Q: What does r2SCAN give for B2 MnPd (Pm-3m) (+2% biaxial strain in (110), no Poisson relaxation) (remark: not the ground state; without LO-TO splitting)?
A: The top optical phonon is 194 cm⁻¹.

Q: What does MACE-MPA-0+D3(BJ) (machine-learned potential) give for PH4Br (P4/nmm) (+1.5% [100]/[001] shear strain) (remark: without LO-TO splitting)?
A: The top optical phonon is 2310 cm⁻¹.

Task: estimate the PET-OMAD-S (machine-learned potential) result for SrZrPd2 (P4/mmm) (-1% biaxial strain in the (001) plane) (remark: without LO-TO splitting).
Answer: top optical phonon 177 cm⁻¹

Task: estimate the PBEsol result for KNa2Sb (Fm-3m) (biaxially strained by +0.8% in the (001) plane) (remark: without LO-TO splitting).
Answer: top optical phonon 146 cm⁻¹

Q: What does PBEsol give for Nb2RuNiSn2 (I-42d) (remark: without LO-TO splitting)?
A: The top optical phonon is 249 cm⁻¹.

Q: What does HSE06 give for Sr2NH (P-3m1) (remark: without LO-TO splitting)?
A: The top optical phonon is 724 cm⁻¹.

Task: estimate the r2SCAN result for cubic ZnO2 (-4.5% biaxial strain in (001), no Poisson relaxation) (remark: without LO-TO splitting).
Answer: top optical phonon 938 cm⁻¹

Q: What does r2SCAN give for Zr7Cr (Cmmm) (remark: without LO-TO splitting)?
A: The top optical phonon is 210 cm⁻¹.

Q: What does r2SCAN give for rhombohedral perovskite LaGaO3 (+3.6% biaxial strain in (0001), no Poisson relaxation) (remark: without LO-TO splitting)?
A: The top optical phonon is 625 cm⁻¹.

Task: estimate the vdW-DF2 result for PtNiCu2 (I4/mmm) (remark: without LO-TO splitting).
Answer: top optical phonon 198 cm⁻¹

Q: What does PBEsol give for B3AlNSb3 (R3m) (remark: without LO-TO splitting)?
A: The top optical phonon is 780 cm⁻¹.

In experiments on unstrained Ni2SiO4 (spinel, Fd-3m), the highest zone-centre phonon is 849 cm⁻¹ (Raman).
Q: What does HSE06 give for Ni2SiO4 (Fd-3m) (biaxially strained by +1.6% in the (110) plane) (remark: without LO-TO splitting)?
A: The top optical phonon is 830 cm⁻¹.

Task: estimate the PET-OMat-S (machine-learned potential) result for NbB4 (Immm) (same cell size and shape as CrB4) (remark: without LO-TO splitting).
Answer: top optical phonon 1091 cm⁻¹

Q: What does SevenNet-l3i5 (machine-learned potential) give for BaNiAs2 (Cmcm) (remark: without LO-TO splitting)?
A: The top optical phonon is 200 cm⁻¹.

Q: What does r2SCAN give for Pb2ZnSSe2 (P-3m1) (remark: without LO-TO splitting)?
A: The top optical phonon is 221 cm⁻¹.

Q: What does SevenNet-0 (machine-learned potential) give for Pd3LiAg2O6 (P2/m) (remark: without LO-TO splitting)?
A: The top optical phonon is 502 cm⁻¹.

Q: What does PBEsol give for In2Al2P3As (R3m) ([0001] axis strained uniaxially by +2%) (remark: without LO-TO splitting)?
A: The top optical phonon is 424 cm⁻¹.

Q: What does HSE06 give for Hf2ZnGa5 (Cmmm) (remark: without LO-TO splitting)?
A: The top optical phonon is 227 cm⁻¹.

Task: estimate the r2SCAN result for γ''-NbNi3 (I4/mmm) (+1% uniaxial strain along [110]) (remark: without LO-TO splitting).
Answer: top optical phonon 246 cm⁻¹

Task: estimate the PBEsol result for CsAlSeS (Ama2) (+1% strain along the [001] axis, no transverse cell relaxation) (remark: without LO-TO splitting).
Answer: top optical phonon 492 cm⁻¹

Q: What does PET-OMat-S (machine-learned potential) give for La2AlGaO6 (R-3) (remark: without LO-TO splitting)?
A: The top optical phonon is 695 cm⁻¹.

Task: estimate the r2SCAN result for Pt2AgGa2 (P-3m1) (remark: without LO-TO splitting).
Answer: top optical phonon 203 cm⁻¹

Task: estimate the r2SCAN result for K2ZnSnSeTe3 (Cm) (remark: without LO-TO splitting).
Answer: top optical phonon 212 cm⁻¹

Q: What does PBEsol give for La6As2SbBi3 (C2/m) (at 6 GPa) (remark: without LO-TO splitting)?
A: The top optical phonon is 170 cm⁻¹.

Task: estimate the LDA result for Ag3RbS2 (P-4m2) (at 0.5 GPa) (remark: without LO-TO splitting).
Answer: top optical phonon 281 cm⁻¹

Q: What does r2SCAN give for Li2CrOCl5 (Cm) (remark: without LO-TO splitting)?
A: The top optical phonon is 1079 cm⁻¹.

Q: What does r2SCAN give for InVO2 (R-3m) (+4.5% [0001]/[1-100] shear strain) (remark: without LO-TO splitting)?
A: The top optical phonon is 500 cm⁻¹.

Q: What does LDA give for Sn2Se3 (R-3m) (remark: without LO-TO splitting)?
A: The top optical phonon is 207 cm⁻¹.

Q: What does MACE-MPA-0 (machine-learned potential) give for TiNbAl4 (F-43m) (remark: without LO-TO splitting)?
A: The top optical phonon is 526 cm⁻¹.

Task: estimate the PBEsol result for SbB3O6 (C2) (remark: without LO-TO splitting).
Answer: top optical phonon 1461 cm⁻¹

Q: What does PET-OMat-S (machine-learned potential) give for K3VO4 (Imm2) (remark: without LO-TO splitting)?
A: The top optical phonon is 821 cm⁻¹.

Q: What does HSE06 give for SrLi2Al3 (P6/mmm) (remark: without LO-TO splitting)?
A: The top optical phonon is 430 cm⁻¹.